Calculated properties

Crystal & Symmetry & System & Functional & Remark & Formation energy [eV/atom] & lab value \\
\hline
Zr2VAl3 & R-3m & ferromagnetic order & hybrid DFT (HSE06) & doubtful: it includes the strain energy of another functional's geometry & -0.52 & - \\
La2YIn3Te6 & C2/m & - & optB88-vdW & doubtful: it includes the strain energy of another functional's geometry & -1.12 & - \\
MgCN2 (magnesium carbodiimide) & C2/m & - & DFT-LDA & doubtful: it includes the strain energy of another functional's geometry & -0.93 & MgCN2 (R-3m): formation enthalpy = -60.3 kcal/mol, or -0.654 eV/atom (298 K) \\
CoPtF6 & P-31c & - & r2SCAN+rVV10 & doubtful: it includes the strain energy of another functional's geometry & -1.85 & - \\
Mg2ScAu2Ga2 & R-3m & - & vdW-DF-cx & doubtful: it includes the strain energy of another functional's geometry & -0.54 & - \\
Ba4HgPb2 & R-3m & - & MS2 & doubtful: it includes the strain energy of another functional's geometry & -0.59 & - \\
HgBiP & R3m & - & hybrid DFT (HSE06) & doubtful: it relaxed to a cell whose proportions differ from the given one's by over 8% & 0.14 & - \\
Al3P2As & C2/c & - & DFT (r2SCAN) & - & -0.33 & - \\
Pb2SiS4 (lead thiosilicate) & P2_1/m & - & DFT (PBEsol) & - & -0.63 & - \\
Ru2Mo2Si3Ge & P4mm & - & BEEF-vdW & - & -0.27 & - \\
CaH2S2 & P-3m1 & - & DFT-LDA & doubtful: it includes the strain energy of another functional's geometry & -1.04 & - \\
La3InTe6 & R3m & - & BLYP & doubtful: it includes the strain energy of another functional's geometry & -1.21 & - \\
Ca2Ru3O8 & C2/m & - & hybrid DFT (HSE06) & doubtful: the cell isn't fully relaxed & -1.67 & - \\
NbSn2PtTe8 & P3m1 & - & vdW-DF2 & doubtful: it includes the strain energy of another functional's geometry & -0.05 & - \\
CuHg2AlTe4 & Pmn2_1 & - & DFT (PBEsol) & - & -0.22 & - \\
Zn5In2S8 & I-4m2 & - & PET-OMat-S+D3(BJ) (machine-learned potential) & - & -0.79 & - \\
Pt5NiSnSi2 & I-4m2 & - & AM05 & doubtful: it includes the strain energy of another functional's geometry & -0.60 & - \\
TiTe & P-6m2 & - & optB88-vdW & - & -0.64 & - \\
trigonal BaSi2 & P-3m1 & - & hybrid DFT (HSE06) & doubtful: it includes the strain energy of another functional's geometry & -0.37 & BaSi2 (Pnma): formation enthalpy = -36.6 kcal/mol (298 K) \\
SbMnSe5 & P2_1/m & - & rVV10 & - & -0.18 & - \\
CoIrAl2 & I4/mmm & - & DFT (PBEsol) & - & -0.78 & - \\
KTlCdZrS4 & I222 & - & hybrid DFT (HSE06) & - & -1.10 & - \\
HfMn2Ni9 & I4/mmm & I4/mmm order with 67% unlike pairs & r2SCAN+rVV10 & doubtful: it includes the strain energy of another functional's geometry & -0.27 & - \\
Sr2VPtO6 & Fm-3m & - & DFT (PBEsol) & - & -2.14 & - \\
Hf2NbTl & Cmcm & - & PET-OMat-S (machine-learned potential) & - & 0.03 & - \\
TiNb2WSe8 & Pmm2 & - & DFT-LDA & doubtful: it includes the strain energy of another functional's geometry & -0.82 & - \\
Mo2C & P-31m & - & DFT-LDA & doubtful: it includes the strain energy of another functional's geometry & -0.17 & Mo2C (phase not stated): formation enthalpy = -10.9 kcal/mol (298 K) \\
SnSiC2 & R3m & - & r2SCAN+rVV10 & - & 0.59 & - \\
Ag3TeF8 & C222 & - & DFT (r2SCAN) & doubtful: it includes the strain energy of another functional's geometry & -1.53 & - \\
cubic LuCu5 & - & - & hybrid DFT (HSE06) & - & -0.17 & formation enthalpy = -113 kJ/mol, or -0.195 eV per atom (give or take 0.02, by direct synthesis calorimetry) \\
Si5GeSn4 & R3m & - & DFT-LDA & - & 0.11 & - \\
CaCePd2As2 & P-3m1 & - & DFT (PBEsol) & - & -1.08 & - \\